## cubic SiC2N4 in Pn-3m, cubic, under 2 GPa pressure
r²SCAN results
calculated smallest direct gap: 4.870 eV

## MgTe in R3m, at 2 GPa
HSE06 results
calculated smallest direct gap: 3.521 eV
expt.: MgTe (F-43m) at ambient pressure: band gap = 3.6 eV